K₄Mg₄Sb₃P [I4mm, #107] by rev-vdW-DF2 (remark: doubtful: it includes the strain energy of another functional's geometry) => mixing energy relative to KMgSb and KMgP in the P4/nmm structure 16.49 meV/atom
PtCu₂Al [P3̄m1, #164] by PET-MAD-S 1.6 (machine-learned potential) => softest optical mode frequency at q = 0 (negative if unstable) 78.20 cm^-1
ordered Al₀.₅Ga₀.₅N [I4̄2d, #122] by PET-OMAD-S (machine-learned potential) (remark: without LO-TO splitting) => top zone-centre optical mode 704 cm^-1
BeZnS₂ [R3m, #160] by DFT-PBEsol (remark: without LO-TO splitting) => top zone-centre optical mode 574 cm^-1
antifluorite lithium telluride by PET-OMAD-S+D3(BJ) (machine-learned potential) => atomic volume 20.8 Å3/atom; vs measured: volume 22.93 Å³/atom (diffraction)
ordered Sc₀.₅Al₀.₅N [R3m, #160], uniaxial [11̄00] strain of -1.6% by LAK (remark: doubtful: the k-points may have missed a band edge, or a crossing of bands) => effective mass of electrons 1.61 m0
HfTaNb₂C₄ [I4̄m2, #119] by PET-OMAD-S (machine-learned potential) => elastic stiffness c44 113.3 GPa, Poisson's ratio from the Hill-averaged bulk and shear moduli 0.265, speed of sound (longitudinal, polycrystalline) 6.596 km/s, v_t (polycrystal) 3.732 km/s, Debye temperature from elastic constants 551.3 K
In₂PN [R3m, #160] by LAK => density of states within about 0.2 eV of the Fermi energy 0.074 states/eV per atom